{"formula": "Co3Mn", "sg": "No. 123", "xc": "MEAM (force field)", "bulk modulus [GPa]": 187}
{"formula": "AlGa2As3", "sg": "No. 8", "xc": "MACE-MPA-0 (machine-learned potential)", "bulk modulus [GPa]": 72}
{"formula": "MgZn4CuO6", "sg": "P3m1", "xc": "MACE-MPA-0 (machine-learned potential)", "bulk modulus [GPa]": 127}
{"formula": "Al", "sg": "Fm-3m", "expt.": "bulk modulus = 70 GPa (approximate)", "xc": "GGA-PBE", "bulk modulus [GPa]": 79}
{"formula": "α-iron", "expt.": "bulk modulus = 170 GPa (isothermal)", "xc": "GGA-PBEsol", "bulk modulus [GPa]": 229}
{"formula": "Al4C2Si", "sg": "R3m", "xc": "PET-MAD-S 1.6 (machine-learned potential)", "remark": "doubtful: it relaxed to a cell whose proportions differ from the given one's by over 8%", "bulk modulus [GPa]": 103}
{"formula": "SnCuCo", "sg": "No. 194", "xc": "MACE-MPA-0 (machine-learned potential)", "bulk modulus [GPa]": 124}
{"formula": "niobium arsenide (NbAs)", "sg": "No. 225", "expt.": "NbAs (tetragonal, I41md): bulk modulus = 179.6 GPa (powder, 300 K, high-pressure XRD)", "xc": "GGA-PBE", "bulk modulus [GPa]": 145}
{"formula": "antiperovskite Sr3PbO", "sg": "Pm-3m", "xc": "vdW-DF-cx", "bulk modulus [GPa]": 47}
{"formula": "Bi2Te3", "sg": "R-3m", "expt.": "bulk modulus = 37.4 GPa (at room temperature)", "xc": "PET-MAD-S 1.6+D3(BJ) (machine-learned potential)", "bulk modulus [GPa]": 28}
{"formula": "MoLi6O6", "sg": "No. 148", "xc": "PET-MAD-S 1.6 (machine-learned potential)", "bulk modulus [GPa]": 94}
{"formula": "potassium iodide (KI)", "sg": "No. 221", "expt.": "bulk modulus = 10.1 GPa (CsCl structure, high-pressure phase, equation-of-state fit extrapolated to zero pressure, high-pressure X-ray diffraction)", "xc": "PET-MAD-S 1.6 (machine-learned potential)", "bulk modulus [GPa]": 15}
{"formula": "In2GaAl4As7", "sg": "Imm2", "xc": "PET-OMAD-S (machine-learned potential)", "bulk modulus [GPa]": 62}
{"formula": "rock-salt aluminum nitride", "expt.": "bulk modulus = 221 GPa (rock-salt, high-pressure phase, zero-pressure value, energy-dispersive XRD)", "xc": "MACE-MPA-0 (machine-learned potential)", "bulk modulus [GPa]": 249}
{"formula": "Cu2Pt2Co", "sg": "No. 160", "xc": "PET-OMat-S (machine-learned potential)", "bulk modulus [GPa]": 188}
{"formula": "RuWNb2O8", "sg": "No. 35", "xc": "PET-OMat-S (machine-learned potential)", "bulk modulus [GPa]": 210}